Relaxed structures from a DFT study of interstitial Mn in HfO2 (P42/nmc)

They can include metastable forms and reference structures, such as a clean host or a free molecule. Learned potentials proposed many of the starting structures, and made any amorphous part.

A periodic cell (Hf20MnO40, charge +3, atomic moments summing to 1.9 μB), relaxed in r2SCAN with forces of up to 0.13 eV/Å left:
61
Lattice="3.5764 7.1528 -5.2019 3.5764 7.1528 5.2019 7.1528 -3.5764 -5.2019" pbc="T T T"
O 9.856 2.732 -8.096
O 8.042 4.444 -7.622
Hf 6.249 4.419 -6.54
Hf 9.87 4.465 -6.541
O 6.265 6.16 -5.56
O 6.229 2.653 -5.482
O 9.876 2.695 -5.491
O 9.756 6.308 -5.475
O 13.614 9.873 -5.507
O 8.004 0.952 -5.079
O 8.098 4.391 -5.088
O 4.466 4.357 -5.037
O 11.622 8.143 -5.038
O 4.859 8.046 -4.585
O 7.668 8.038 -4.578
Hf 7.955 -0.724 -4.002
Hf 8.048 2.674 -3.992
Hf 4.403 6.058 -4.009
Hf 8.135 6.073 -4.014
Hf 11.646 6.395 -3.872
Hf 11.608 9.822 -3.851
Hf 4.509 2.656 -3.813
Mn 6.261 8.041 -3.254
O 6.259 6.197 -3.036
O 6.259 9.888 -3.023
O 6.278 -0.944 -2.865
O 2.674 2.655 -2.879
O 6.324 2.665 -2.859
O 9.78 2.703 -2.867
O 9.807 6.314 -2.868
O 9.799 9.776 -2.88
O 8.097 0.842 -2.465
O 8.005 4.519 -2.471
O 4.483 4.466 -2.433
O 11.618 8.068 -2.41
O 8.04 11.628 -2.436
O 4.513 0.964 -2.133
O 4.667 8.028 -2.096
O 7.846 8.056 -2.088
Hf 6.37 0.887 -1.387
Hf 9.728 4.465 -1.393
Hf 2.687 0.891 -1.258
Hf 6.237 4.418 -1.325
Hf 2.69 4.501 -1.348
Hf 9.789 8.034 -1.332
Hf 6.289 11.66 -1.318
Hf 6.258 8.044 -0.771
O 6.084 2.634 -0.286
O 2.709 2.775 -0.343
O 9.91 6.193 -0.267
O 6.357 6.143 -0.215
O 6.189 9.94 -0.197
O 8.058 4.348 0.157
O 4.5 4.579 0.164
O 8.071 7.994 0.466
O 4.454 8.091 0.462
Hf 4.53 2.877 1.188
Hf 8.023 6.098 1.309
Hf 4.434 6.274 1.379
O 6.27 6.313 2.308
O 4.434 8.022 3.06

A periodic cell (Hf20MnO40, charge +3, atomic moments summing to 3.8 μB), relaxed in r2SCAN with forces of up to 0.21 eV/Å left:
61
Lattice="3.5764 7.1528 -5.2019 3.5764 7.1528 5.2019 7.1528 -3.5764 -5.2019" pbc="T T T"
O 9.835 2.727 -8.091
O 8.001 4.431 -7.64
Hf 9.818 4.438 -6.575
Hf 6.229 4.429 -6.532
O 6.287 6.182 -5.552
O 6.221 2.638 -5.49
O 9.884 2.706 -5.464
O 9.82 6.238 -5.472
O 13.595 9.869 -5.488
O 8.035 0.939 -5.052
O 8.066 4.374 -5.103
O 4.482 4.374 -5.041
O 11.588 8.146 -5.006
O 7.916 8.024 -4.746
O 4.872 8.055 -4.567
Hf 8.165 6.061 -4.052
Hf 7.923 -0.725 -3.957
Hf 8.038 2.671 -3.981
Hf 4.395 6.062 -3.987
Hf 11.594 9.846 -3.867
Hf 4.514 2.663 -3.836
Hf 11.642 6.417 -3.847
Mn 6.337 8.047 -3.335
O 6.274 6.188 -3.046
O 6.251 9.904 -3.041
O 6.248 -0.984 -2.865
O 2.688 2.665 -2.873
O 6.307 2.682 -2.868
O 9.798 6.335 -2.861
O 9.787 9.744 -2.891
O 9.766 2.672 -2.844
O 8.027 4.508 -2.485
O 8.04 0.828 -2.414
O 4.48 4.489 -2.438
O 11.62 8.064 -2.381
O 8.031 11.619 -2.437
O 4.518 0.911 -2.236
O 7.79 8.067 -2.117
O 4.599 8.011 -2.013
Hf 6.256 4.456 -1.367
Hf 9.726 4.476 -1.364
Hf 2.71 0.89 -1.297
Hf 6.307 0.881 -1.318
Hf 2.698 4.499 -1.326
Hf 9.776 8.036 -1.349
Hf 6.266 11.67 -1.33
Hf 6.181 8.055 -0.716
O 2.784 2.746 -0.352
O 6.136 2.694 -0.308
O 9.913 6.218 -0.261
O 6.35 6.147 -0.209
O 6.177 9.965 -0.192
O 8.083 4.383 0.157
O 4.491 4.586 0.153
O 8.031 8.01 0.416
O 4.552 8.082 0.575
Hf 4.547 2.875 1.145
Hf 8.007 6.133 1.316
Hf 4.415 6.241 1.39
O 6.25 6.292 2.323
O 4.43 8.028 3.122

A periodic cell (Hf20MnO40, charge +1), relaxed in r2SCAN with forces of up to 0.38 eV/Å left:
61
Lattice="3.5764 7.1528 -5.2019 3.5764 7.1528 5.2019 7.1528 -3.5764 -5.2019" pbc="T T T"
O 9.771 2.658 -8.005
O 7.994 4.468 -7.524
Hf 9.768 4.438 -6.517
Hf 6.221 4.503 -6.483
O 6.236 6.387 -5.639
O 6.246 2.669 -5.443
O 9.824 2.666 -5.441
O 9.886 6.188 -5.426
O 13.382 9.821 -5.432
O 8.075 0.862 -4.926
O 4.505 4.489 -4.944
O 7.989 4.474 -4.93
O 8.228 8.009 -4.857
O 11.591 8.05 -4.924
Mn 6.245 8.029 -4.502
Hf 11.62 6.24 -3.968
Hf 4.553 2.672 -3.947
Hf 8.035 2.667 -3.95
Hf 4.349 6.236 -3.856
Hf 8.14 9.823 -3.86
Hf 11.61 9.816 -3.869
Hf 7.916 -0.889 -3.839
Hf 8.156 6.223 -3.835
O 6.248 6.502 -3.105
O 6.244 9.553 -3.103
O 2.708 2.689 -3.011
O 6.169 -0.93 -2.812
O 9.76 2.641 -2.84
O 6.309 2.697 -2.843
O 9.9 6.257 -2.811
O 9.869 9.819 -2.806
O 4.554 0.919 -2.394
O 8.046 0.755 -2.318
O 4.497 4.519 -2.336
O 8.024 4.574 -2.319
O 4.387 8.026 -2.273
O 8.105 8.028 -2.276
O 11.651 8.01 -2.318
O 7.997 11.547 -2.339
Hf 2.673 0.88 -1.701
Hf 6.27 0.829 -1.255
Hf 2.695 4.404 -1.28
Hf 6.257 4.377 -1.279
Hf 9.801 4.499 -1.257
Hf 6.245 8.03 -1.329
Hf 9.874 8.047 -1.311
Hf 6.235 11.682 -1.277
O 2.673 2.52 -0.433
O 6.289 6.194 -0.418
O 6.213 9.864 -0.417
O 6.265 2.663 -0.231
O 9.763 6.292 -0.225
O 0.687 0.895 0.35
O 4.411 4.42 0.259
O 8.059 4.431 0.276
O 4.565 8 0.283
O 7.941 8.06 0.278
Hf 8.026 6.243 1.229
Hf 4.362 6.233 1.257
O 6.21 6.221 2.191
O 4.368 7.994 2.81

A periodic cell (Hf20MnO40, charge +1, atomic moments summing to 2 μB), relaxed in r2SCAN with forces of up to 0.19 eV/Å left:
61
Lattice="3.5764 7.1528 -5.2019 3.5764 7.1528 5.2019 7.1528 -3.5764 -5.2019" pbc="T T T"
O 9.782 2.664 -8.049
O 7.999 4.472 -7.538
Hf 9.789 4.431 -6.551
Hf 6.237 4.488 -6.477
O 6.244 2.653 -5.471
O 9.831 2.675 -5.474
O 9.881 6.164 -5.453
O 6.231 6.371 -5.535
O 13.376 9.771 -5.475
O 8.096 0.874 -4.953
O 4.513 4.457 -4.963
O 7.978 4.454 -4.953
O 8.281 8.011 -4.908
O 11.545 8.04 -4.938
Mn 6.246 8.042 -4.222
Hf 11.633 6.24 -3.96
Hf 7.912 -0.866 -3.875
Hf 4.52 2.662 -3.935
Hf 8.032 2.663 -3.945
Hf 4.351 6.201 -3.909
Hf 8.155 6.194 -3.878
Hf 11.612 9.815 -3.908
Hf 8.142 9.853 -3.902
O 6.241 6.431 -3.005
O 6.25 9.659 -2.994
O 2.698 2.671 -2.936
O 6.286 2.684 -2.871
O 9.781 2.652 -2.874
O 6.178 -0.911 -2.838
O 9.887 6.245 -2.841
O 9.867 9.817 -2.844
O 4.516 0.909 -2.385
O 4.476 4.504 -2.354
O 8.023 11.565 -2.356
O 8.04 0.792 -2.347
O 8.025 4.546 -2.347
O 4.418 8.047 -2.31
O 8.076 8.028 -2.312
O 11.648 8.01 -2.334
Hf 2.672 0.874 -1.594
Hf 6.253 0.837 -1.26
Hf 2.682 4.414 -1.276
Hf 6.255 4.414 -1.324
Hf 9.816 4.489 -1.26
Hf 6.247 8.03 -1.283
Hf 9.856 8.05 -1.348
Hf 6.238 11.635 -1.329
O 2.684 2.525 -0.323
O 6.269 2.705 -0.267
O 6.295 6.188 -0.349
O 9.766 6.316 -0.252
O 6.205 9.871 -0.339
O 4.406 4.445 0.239
O 0.63 0.89 0.298
O 8.099 4.437 0.262
O 4.566 8.001 0.273
O 7.933 8.057 0.27
Hf 8.014 6.24 1.237
Hf 4.394 6.241 1.266
O 6.22 6.243 2.257
O 4.402 8.004 2.82

A periodic cell (Hf20MnO40, charge +1, atomic moments summing to 3.9 μB), relaxed in r2SCAN with forces of up to 0.19 eV/Å left:
61
Lattice="3.5764 7.1528 -5.2019 3.5764 7.1528 5.2019 7.1528 -3.5764 -5.2019" pbc="T T T"
O 9.81 2.737 -8.055
O 8.017 4.491 -7.538
Hf 9.858 4.454 -6.568
Hf 6.277 4.491 -6.448
O 6.267 6.362 -5.553
O 6.24 2.654 -5.479
O 9.867 2.708 -5.482
O 13.418 9.768 -5.486
O 9.865 6.187 -5.429
O 8.101 0.919 -4.96
O 4.531 4.45 -5.004
O 8.006 4.439 -4.965
O 11.53 8.066 -4.917
O 8.214 8.036 -4.799
Hf 7.948 -0.794 -3.877
Hf 4.509 2.703 -3.911
Hf 8.046 2.68 -3.912
Hf 4.366 6.158 -3.933
Hf 8.148 6.151 -3.881
Hf 11.601 6.301 -3.902
Mn 6.265 8.046 -3.902
Hf 11.623 9.835 -3.898
Hf 8.153 9.941 -3.936
O 6.245 6.091 -3.005
O 6.275 9.997 -3.002
O 2.673 2.594 -2.948
O 9.816 2.575 -2.9
O 6.278 2.786 -2.898
O 9.86 9.778 -2.852
O 6.236 -0.958 -2.812
O 9.858 6.318 -2.811
O 4.393 4.441 -2.387
O 8.125 11.653 -2.387
O 4.552 0.935 -2.315
O 7.976 0.885 -2.327
O 8.119 4.475 -2.33
O 7.937 8.032 -2.258
O 11.653 8.025 -2.333
O 4.582 8.056 -2.263
Hf 2.681 0.892 -1.564
Hf 6.237 4.473 -1.424
Hf 9.807 8.061 -1.365
Hf 6.279 11.623 -1.424
Hf 6.257 0.876 -1.186
Hf 2.665 4.446 -1.244
Hf 9.836 4.489 -1.188
Hf 6.259 8.05 -1.044
O 2.701 2.577 -0.349
O 6.261 2.749 -0.283
O 6.302 6.18 -0.294
O 6.231 9.917 -0.29
O 9.813 6.329 -0.227
O 4.425 4.494 0.194
O 8.148 4.451 0.285
O 4.548 8.044 0.335
O 7.977 8.053 0.336
O 0.744 0.904 0.393
Hf 4.43 6.24 1.29
Hf 8.068 6.217 1.298
O 6.267 6.345 2.251
O 4.388 8.004 2.883

A periodic cell (Hf20MnO40, charge -1), relaxed in r2SCAN with forces of up to 0.31 eV/Å left:
61
Lattice="3.5764 7.1528 -5.2019 3.5764 7.1528 5.2019 7.1528 -3.5764 -5.2019" pbc="T T T"
O 9.928 2.7 -8.122
O 8.141 4.461 -7.559
Hf 9.983 4.472 -6.608
Hf 6.351 4.429 -6.535
O 9.733 2.734 -5.559
O 6.128 6.224 -5.607
O 13.23 9.776 -5.562
O 6.142 2.64 -5.517
O 9.699 6.206 -5.541
O 7.554 -2.632 -4.98
O 7.992 0.872 -4.987
O 7.877 4.397 -4.96
O 4.431 4.475 -5.005
O 11.341 8.068 -4.874
O 7.893 8.018 -4.712
Hf 8.192 -0.965 -3.954
Hf 4.575 6.365 -4.042
Hf 8.15 9.929 -3.97
Hf 8.106 2.62 -3.947
Hf 4.533 2.787 -3.863
Hf 8.132 6.12 -3.947
Hf 11.691 6.314 -3.877
Hf 11.729 9.837 -3.918
Mn 6.411 8.02 -3.278
O 6.313 6.034 -2.987
O 6.355 -0.918 -2.903
O 6.318 2.63 -2.918
O 2.716 2.671 -2.884
O 9.893 2.662 -2.945
O 9.878 6.232 -2.892
O 9.901 9.848 -2.91
O 6.378 9.993 -2.914
O 8.085 4.404 -2.376
O 11.686 8.049 -2.374
O 8.159 11.684 -2.4
O 8.118 0.906 -2.349
O 4.506 4.38 -2.345
O 4.663 8.052 -2.341
O 4.527 0.855 -2.147
O 8.05 8.066 -2.113
Hf 6.319 4.461 -1.364
Hf 6.39 11.658 -1.406
Hf 6.371 0.876 -1.328
Hf 2.748 4.506 -1.326
Hf 9.856 4.493 -1.347
Hf 9.909 8.058 -1.343
Hf 2.743 0.906 -1.235
Hf 6.313 8.1 -0.932
O 6.061 2.687 -0.366
O 9.548 6.328 -0.368
O 2.616 2.727 -0.338
O 6.153 6.199 -0.293
O 6.086 9.997 -0.243
O 4.328 4.536 0.241
O 7.925 4.44 0.264
O 4.413 8.074 0.298
O 7.853 8.092 0.527
Hf 8.152 6.22 1.316
Hf 4.577 6.268 1.319
O 6.347 6.242 2.277
O 4.521 8.017 2.884

A periodic cell (Hf20MnO40, charge -1, atomic moments summing to 2 μB), relaxed in r2SCAN with forces of up to 0.20 eV/Å left:
61
Lattice="3.5764 7.1528 -5.2019 3.5764 7.1528 5.2019 7.1528 -3.5764 -5.2019" pbc="T T T"
O 9.891 2.705 -8.123
O 8.11 4.476 -7.565
Hf 9.927 4.439 -6.594
Hf 6.346 4.429 -6.529
O 6.089 6.214 -5.609
O 13.203 9.778 -5.58
O 6.139 2.65 -5.5
O 9.755 2.705 -5.542
O 9.779 6.165 -5.498
O 7.905 4.404 -4.964
O 4.383 4.476 -4.996
O 7.496 -2.634 -4.881
O 7.994 0.883 -4.949
O 8.118 8.002 -4.854
O 11.353 8.057 -4.833
Hf 4.545 6.338 -4.007
Hf 11.725 9.866 -3.95
Hf 8.101 -0.92 -3.907
Hf 8.088 2.632 -3.91
Hf 4.517 2.776 -3.884
Hf 8.204 6.117 -3.929
Hf 11.698 6.295 -3.875
Hf 8.201 9.929 -3.933
Mn 6.532 8.054 -3.571
O 9.886 2.596 -2.952
O 6.333 6.092 -2.991
O 6.311 -0.91 -2.869
O 2.726 2.653 -2.861
O 6.29 2.68 -2.909
O 9.943 9.824 -2.876
O 6.327 9.974 -2.901
O 9.903 6.236 -2.843
O 4.493 4.429 -2.355
O 8.103 4.41 -2.381
O 8.16 11.624 -2.398
O 8.061 0.908 -2.306
O 4.58 8.044 -2.319
O 11.705 8.013 -2.334
O 4.53 0.83 -2.229
O 8.072 8.084 -2.177
Hf 6.314 4.483 -1.379
Hf 6.366 11.645 -1.413
Hf 2.737 0.879 -1.289
Hf 6.311 0.866 -1.254
Hf 2.748 4.461 -1.295
Hf 9.84 4.525 -1.28
Hf 9.925 8.077 -1.349
Hf 6.292 8.112 -1.062
O 2.604 2.669 -0.289
O 6.154 2.733 -0.334
O 6.163 6.225 -0.327
O 9.592 6.373 -0.322
O 6.082 9.97 -0.252
O 4.353 4.512 0.232
O 7.97 4.492 0.249
O 4.458 8.056 0.311
O 7.814 8.111 0.455
Hf 4.549 6.267 1.294
Hf 8.123 6.282 1.316
O 6.313 6.246 2.266
O 4.49 7.995 2.923

A periodic cell (Hf20MnO40, charge +5, atomic moments summing to 3.8 μB), relaxed in r2SCAN with forces of up to 0.29 eV/Å left:
61
Lattice="3.5764 7.1528 -5.2019 3.5764 7.1528 5.2019 7.1528 -3.5764 -5.2019" pbc="T T T"
O 9.795 2.622 -7.907
O 8.005 4.504 -7.61
Hf 6.201 4.495 -6.519
Hf 9.667 4.55 -6.471
O 5.909 6.554 -5.618
O 6.289 2.673 -5.421
O 9.812 2.772 -5.377
O 13.542 9.86 -5.364
O 9.838 6.31 -5.342
O 8.122 0.972 -5.003
O 4.549 4.399 -5.004
O 7.911 4.611 -5.018
O 11.686 8.114 -4.997
O 7.901 8.038 -4.88
Mn 6.101 8.026 -4.407
O 4.279 8.018 -4.235
Hf 4.602 2.591 -3.962
Hf 8.02 2.801 -3.994
Hf 11.69 6.344 -3.981
Hf 7.889 -0.694 -3.886
Hf 4.325 6.005 -3.836
Hf 8.284 6.256 -3.786
Hf 11.661 9.826 -3.838
Hf 8.244 9.867 -3.8
O 6.248 9.404 -3.151
O 6.251 6.651 -3.138
O 2.754 2.664 -2.983
O 6.213 -0.941 -2.775
O 6.36 2.644 -2.782
O 9.687 2.664 -2.779
O 9.975 6.201 -2.77
O 9.924 9.901 -2.735
O 4.591 0.887 -2.457
O 4.539 4.51 -2.357
O 7.977 4.629 -2.402
O 11.662 7.996 -2.396
O 7.969 11.541 -2.402
O 8.113 0.685 -2.348
O 8.218 8.028 -2.347
Hf 2.683 0.863 -1.877
O 4.449 8.019 -1.787
Hf 6.337 0.855 -1.36
Hf 2.681 4.527 -1.276
Hf 9.752 4.459 -1.341
Hf 9.941 8.016 -1.279
Hf 6.258 4.31 -1.226
Hf 6.419 8.004 -1.234
Hf 6.262 11.714 -1.224
O 2.268 2.318 -0.427
O 6.312 6.136 -0.395
O 6.297 9.86 -0.389
O 9.886 6.223 -0.197
O 6.171 2.585 -0.137
O 4.274 4.357 0.223
O 8.066 4.357 0.178
O 8.043 7.985 0.228
O 4.627 8.03 0.371
Hf 8.053 6.144 1.216
Hf 4.304 6.214 1.304
O 6.227 6.194 2.203
O 4.357 7.884 2.802

A periodic cell (Hf20MnO40, charge +7, atomic moments summing to 2 μB), relaxed in r2SCAN with forces of up to 0.32 eV/Å left:
61
Lattice="3.5764 7.1528 -5.2019 3.5764 7.1528 5.2019 7.1528 -3.5764 -5.2019" pbc="T T T"
O 9.815 2.66 -7.872
O 7.98 4.493 -7.695
Hf 6.17 4.405 -6.577
Hf 9.557 4.591 -6.474
O 5.724 6.608 -5.596
O 6.303 2.647 -5.431
O 9.787 2.811 -5.346
O 9.812 6.35 -5.31
O 13.606 9.902 -5.349
O 4.557 4.361 -5.057
O 7.871 4.65 -5.102
O 8.13 0.983 -5.034
O 11.743 8.122 -5.008
O 7.761 8.034 -4.905
Mn 5.971 8.007 -4.428
Hf 4.586 2.563 -3.979
Hf 7.992 2.829 -4.012
Hf 7.895 -0.644 -3.872
Hf 11.673 6.379 -3.934
O 4.275 8.003 -3.9
Hf 4.343 5.922 -3.831
Hf 8.257 6.283 -3.803
Hf 8.215 9.83 -3.827
Hf 11.664 9.835 -3.844
O 6.228 6.641 -3.117
O 6.225 9.379 -3.142
O 2.746 2.632 -2.979
O 6.346 2.627 -2.786
O 9.678 2.663 -2.752
O 6.233 -0.965 -2.737
O 9.949 6.21 -2.746
O 9.907 9.91 -2.748
O 4.576 0.846 -2.49
O 7.954 4.614 -2.48
O 7.936 11.53 -2.46
O 8.125 0.705 -2.357
O 4.518 4.466 -2.389
O 8.265 8.032 -2.411
O 11.672 7.999 -2.432
Hf 2.669 0.841 -1.907
Hf 6.34 0.851 -1.4
Hf 9.727 4.442 -1.436
Hf 2.674 4.61 -1.287
Hf 6.555 7.983 -1.272
Hf 9.973 7.967 -1.271
Hf 6.24 4.281 -1.239
O 4.474 8.04 -1.232
Hf 6.268 11.704 -1.203
O 2.075 2.218 -0.411
O 6.342 6.126 -0.396
O 6.357 9.818 -0.379
O 9.931 6.151 -0.171
O 6.146 2.544 -0.138
O 8.056 4.319 0.101
O 4.244 4.328 0.174
O 8.114 7.941 0.174
O 4.569 8.025 0.262
Hf 8.039 6.096 1.194
Hf 4.269 6.133 1.326
O 6.203 6.174 2.21
O 4.363 7.928 2.613

A periodic cell (Hf20MnO40, charge +7, atomic moments summing to 3.7 μB), relaxed in r2SCAN with forces of up to 0.14 eV/Å left:
61
Lattice="3.5764 7.1528 -5.2019 3.5764 7.1528 5.2019 7.1528 -3.5764 -5.2019" pbc="T T T"
O 9.826 2.681 -7.865
O 7.942 4.508 -7.688
Hf 6.157 4.465 -6.555
Hf 9.556 4.569 -6.504
O 5.754 6.497 -5.605
O 6.303 2.698 -5.362
O 13.546 9.918 -5.361
O 9.813 2.805 -5.338
O 9.849 6.303 -5.3
O 7.911 4.636 -5.104
O 8.137 0.987 -5.036
O 7.824 8.011 -4.955
O 11.715 8.136 -5.008
Mn 6.037 7.988 -4.397
Hf 8.03 2.831 -4.023
O 4.267 7.985 -3.978
Hf 7.888 -0.705 -3.909
Hf 4.31 5.941 -3.899
Hf 11.645 6.386 -3.93
Hf 11.655 9.852 -3.851
Hf 4.694 2.576 -3.843
Hf 8.28 6.271 -3.813
Hf 8.229 9.823 -3.828
O 6.244 9.359 -3.15
O 2.753 2.557 -3.1
O 6.236 6.607 -3.115
O 6.226 -0.995 -2.736
O 6.42 2.614 -2.719
O 9.676 2.651 -2.744
O 9.962 6.23 -2.731
O 9.906 9.883 -2.711
O 4.605 0.851 -2.483
O 7.983 4.622 -2.47
O 7.942 11.551 -2.464
O 8.107 0.644 -2.361
O 4.538 4.436 -2.426
O 8.272 8.011 -2.428
O 11.699 7.995 -2.423
Hf 2.671 0.838 -1.876
Hf 9.741 4.499 -1.385
Hf 6.351 0.82 -1.344
Hf 2.689 4.616 -1.265
Hf 6.567 7.905 -1.317
Hf 9.979 8.041 -1.283
Hf 6.228 11.803 -1.268
Hf 6.262 4.288 -1.225
O 4.495 8.075 -1.168
O 6.086 9.814 -0.544
O 2.119 2.231 -0.428
O 6.352 6.123 -0.398
O 9.865 6.242 -0.169
O 6.173 2.565 -0.11
O 8.056 4.356 0.125
O 7.913 11.402 0.126
O 4.274 4.335 0.168
O 8.019 8.051 0.166
O 4.587 8.017 0.304
Hf 8.044 6.144 1.198
Hf 4.287 6.139 1.338
O 6.207 6.199 2.197
O 4.347 7.907 2.671

A periodic cell (Hf20MnO40, charge -2, atomic moments summing to 1 μB), relaxed in r2SCAN with forces of up to 0.25 eV/Å left:
61
Lattice="3.5764 7.1528 -5.2019 3.5764 7.1528 5.2019 7.1528 -3.5764 -5.2019" pbc="T T T"
O 9.94 2.722 -8.158
O 8.182 4.475 -7.552
Hf 6.391 4.413 -6.58
Hf 10.033 4.461 -6.636
O 9.771 2.735 -5.568
O 6.173 6.172 -5.597
O 13.121 9.819 -5.612
O 6.047 2.658 -5.531
O 9.724 6.162 -5.543
O 7.942 0.904 -4.956
O 7.839 4.331 -4.958
O 4.343 4.534 -5.004
O 11.324 8.046 -4.825
O 8.011 8.033 -4.734
Hf 8.219 -0.976 -3.989
Hf 8.104 6.096 -4.008
Hf 4.656 6.353 -3.998
Hf 11.739 9.866 -3.964
Hf 8.075 2.611 -3.866
Hf 4.491 2.834 -3.921
Hf 11.68 6.287 -3.859
Hf 8.155 9.929 -3.895
Mn 6.519 8.022 -3.393
O 9.911 2.614 -2.97
O 6.408 -0.955 -2.908
O 2.725 2.64 -2.89
O 6.23 2.599 -2.918
O 6.354 5.927 -2.929
O 9.834 6.247 -2.88
O 9.96 9.867 -2.894
O 6.324 10.135 -2.902
O 8.092 4.31 -2.362
O 4.491 4.4 -2.363
O 4.704 8.03 -2.391
O 8.167 11.654 -2.384
O 8.059 0.991 -2.283
O 11.703 8.03 -2.349
O 4.495 0.669 -2.111
O 8.071 8.237 -2.099
Hf 6.377 11.679 -1.41
Hf 6.325 0.882 -1.27
Hf 2.763 4.532 -1.336
Hf 6.312 4.476 -1.34
Hf 9.846 4.522 -1.345
Hf 9.927 8.077 -1.333
Hf 2.701 0.9 -1.154
Hf 6.328 8.119 -0.978
O 2.571 2.771 -0.367
O 9.562 6.34 -0.352
O 6.108 2.696 -0.336
O 6.114 6.23 -0.33
O 6.079 9.999 -0.244
O 0.451 0.903 0.189
O 4.361 4.512 0.227
O 7.905 4.501 0.281
O 4.427 8.076 0.276
O 7.819 8.094 0.545
Hf 4.577 6.257 1.284
Hf 8.168 6.272 1.38
O 6.325 6.145 2.248
O 4.511 8.015 2.864

A periodic cell (Hf20MnO40, atomic moments summing to 2.9 μB), relaxed in r2SCAN with forces of up to 0.15 eV/Å left:
61
Lattice="3.5764 7.1528 -5.2019 3.5764 7.1528 5.2019 7.1528 -3.5764 -5.2019" pbc="T T T"
O 9.798 2.712 -8.092
O 8.005 4.46 -7.549
Hf 9.824 4.441 -6.574
Hf 6.259 4.459 -6.479
O 6.239 2.638 -5.508
O 9.832 2.692 -5.507
O 9.84 6.183 -5.466
O 6.223 6.276 -5.533
O 13.399 9.763 -5.513
O 8.078 0.901 -4.964
O 4.479 4.412 -5.005
O 7.992 4.429 -4.963
O 8.169 8.016 -4.901
O 11.53 8.035 -4.935
Hf 4.381 6.155 -3.954
Hf 8.111 9.904 -3.955
Hf 7.945 -0.832 -3.899
Hf 4.471 2.66 -3.922
Hf 8.034 2.665 -3.927
Hf 8.123 6.162 -3.898
Hf 11.618 6.252 -3.933
Mn 6.247 8.031 -3.931
Hf 11.611 9.817 -3.928
O 6.237 6.109 -2.951
O 6.255 9.953 -2.952
O 2.661 2.614 -2.929
O 9.817 2.579 -2.921
O 6.252 2.753 -2.922
O 9.847 9.771 -2.891
O 6.204 -0.937 -2.848
O 9.865 6.27 -2.849
O 4.4 4.443 -2.386
O 8.094 11.617 -2.387
O 4.506 0.919 -2.342
O 7.978 0.88 -2.342
O 8.093 4.451 -2.341
O 8.001 8.011 -2.319
O 11.641 8.024 -2.347
O 4.492 8.05 -2.319
Hf 2.671 0.878 -1.441
Hf 6.231 4.465 -1.411
Hf 9.822 8.043 -1.373
Hf 6.262 11.594 -1.411
Hf 2.659 4.448 -1.278
Hf 6.233 0.859 -1.239
Hf 9.836 4.472 -1.239
Hf 6.247 8.03 -1.21
O 2.695 2.631 -0.331
O 6.248 2.72 -0.311
O 6.293 6.195 -0.31
O 9.808 6.3 -0.264
O 6.203 9.865 -0.31
O 4.437 4.495 0.197
O 0.748 0.888 0.302
O 8.116 4.447 0.268
O 4.515 8.019 0.28
O 7.979 8.041 0.28
Hf 4.445 6.247 1.28
Hf 8.028 6.231 1.268
O 6.254 6.292 2.273
O 4.412 7.989 2.86

A periodic cell (Hf20MnO40, charge +2, atomic moments summing to 1 μB), relaxed in r2SCAN with forces of up to 0.13 eV/Å left:
61
Lattice="3.5764 7.1528 -5.2019 3.5764 7.1528 5.2019 7.1528 -3.5764 -5.2019" pbc="T T T"
O 9.85 2.723 -8.089
O 8.049 4.456 -7.591
Hf 6.267 4.426 -6.511
Hf 9.871 4.475 -6.532
O 6.246 2.646 -5.488
O 9.858 2.703 -5.496
O 6.262 6.183 -5.542
O 9.778 6.297 -5.47
O 13.572 9.855 -5.499
O 8.024 0.93 -5.025
O 4.479 4.378 -5.001
O 8.079 4.415 -5.032
O 11.617 8.118 -4.995
O 4.774 8.044 -4.69
O 7.757 8.039 -4.687
Hf 7.99 -0.767 -3.952
Hf 8.049 2.674 -3.966
Hf 4.42 6.101 -3.978
Hf 8.101 6.116 -3.963
Hf 8.094 9.983 -3.98
Hf 11.633 6.363 -3.879
Hf 11.615 9.825 -3.856
Hf 4.488 2.657 -3.828
Mn 6.262 8.044 -3.368
O 6.25 6.131 -2.991
O 6.269 9.959 -2.983
O 6.271 -0.931 -2.862
O 2.66 2.634 -2.882
O 6.301 2.691 -2.875
O 9.801 2.674 -2.879
O 9.816 6.301 -2.864
O 9.813 9.786 -2.877
O 8.066 0.88 -2.406
O 4.45 4.437 -2.394
O 8.035 4.482 -2.412
O 11.616 8.056 -2.381
O 8.075 11.656 -2.395
O 4.514 0.963 -2.19
O 7.886 8.04 -2.176
O 4.63 8.054 -2.183
Hf 6.343 0.896 -1.352
Hf 9.755 4.456 -1.358
Hf 2.686 0.89 -1.289
Hf 6.229 4.431 -1.338
Hf 2.675 4.494 -1.317
Hf 9.793 8.026 -1.326
Hf 6.296 11.649 -1.333
Hf 6.259 8.044 -0.887
O 2.702 2.748 -0.33
O 6.12 2.653 -0.285
O 9.892 6.205 -0.265
O 6.321 6.164 -0.223
O 6.212 9.919 -0.214
O 8.061 4.379 0.201
O 4.478 4.554 0.2
O 8.057 8.004 0.404
O 4.465 8.079 0.401
Hf 8.038 6.134 1.309
Hf 4.457 6.271 1.366
O 6.284 6.327 2.311
O 4.432 8.01 3.004
